Computed values

formula; space group; case; method; cell volume per atom [Å3/atom]; measured
silicon carbide; Pmm2; -; PBE; 10.7; SiC (R3m): volume = 10.33 Å³/atom (diffraction)
TaW3O8; Cmmm; -; PBE; 11.5; -
HfN; P63/mmc; +1.2% uniaxial strain along [0001]; PBEsol; 11.5; unstrained HfN (Fm-3m): volume = 11.53 Å³/atom (diffraction)
zirconium orthosilicate; P2; -; SevenNet-l3i5 (machine-learned potential); 19.3; ZrSiO4 (I41/amd): volume = 10.90 Å³/atom (diffraction)
WAl; P4/mmm; -; optB88-vdW; 15.5; -
Ag2CuAl9; P4/mmm; +2.4% biaxial strain in the (001) plane; PBE; 16.8; -
Sr2CoMoO6; Fm-3m; at 2 GPa; PET-OMat-S (machine-learned potential); 12.5; -
MnFe3Ge8; C222; -2% uniaxial strain along [010]; PET-OMat-S (machine-learned potential); 14.4; -